1. Sr<sub>2</sub>Sn(OH)<sub>8</sub> (#14): r²SCAN volume 9.8 Å³ per atom [measured: volume = 9.86 Å³/atom (diffraction)]